DFT results

We ran OFR2 on TaPtNi2 [P4/mmm] and found that its electronic density of states near the Fermi level (within about 0.2 eV) is 1.230 states/eV per atom and its avg. Fermi velocity vF is 1.947 10⁵ m/s.
When CsCl-type RhIn [Pm-3m] (+1.5% biaxial strain in the (001) plane) is calculated with r²SCAN, the cell volume per atom is 16.7 Å3/atom. In the lab, unstrained RhIn (Pm-3m) shows a volume of 16.32 Å³/atom (diffraction).
We ran PBEsol on monoclinic ordered LaP₀.₈Sb₀.₂ [C2/m, monoclinic] (biaxially strained by -0.5% in the (001) plane) and found that its unit-cell parameter a is 14.18 Å, its b-axis length is 4.255 Å, its c-axis lattice parameter is 10.59 Å, its calculated density is 5.621 g cm⁻³, its mean NN distance is 2.975 Å and its shortest Sb–neighbor distance in the first coordination shell is 3.139 Å.
We ran MS0 on triclinic HgGaAlSe₃Te [P1, triclinic] and found that its calculated bandgap is 1.53 eV.
When rhombohedral TbTlS₂ [R3̄m, rhombohedral] is calculated with WC, the maximum site-projected spin moment is 5.891 Bohr magnetons.
We ran HSE06 on monoclinic Al₂TaC₂ [C2/c, monoclinic] (remark: without LO-TO splitting) and found that its top zone-centre optical mode is 787 1/cm.
We ran WC on Si3Bi4 [P-43m] (remark: without LO-TO splitting) and found that its top zone-centre optical mode is 328 1/cm.
We ran AM05 on trigonal BaCdAu₂As₂ [P3̄m1, trigonal] and found that its electronic density of states near the Fermi level (within about 0.2 eV) is 0.185 states/eV per atom.
We ran PET-OMat-S (machine-learned potential) on CoAu3Al4 [P-3m1] and found that its elastic stiffness constant C44 is 44.76 GPa and its VRH Poisson's ratio is 0.395.
When Zr5Pt4Au [P4/mmm] is calculated with r²SCAN, the ΔEf is -0.88 eV per atom.
When rhombohedral SiNH₆F [R3m, rhombohedral] (under 2 GPa) is calculated with PBEsol+D3, the cell volume per atom is 8.7 Å3/atom.
We ran GLLB-SC on triclinic C₁₄H₁₂N₂O₄ [P1̄, triclinic] (under 3 GPa) (remark: doubtful) and found that its me* is 4.43 m₀.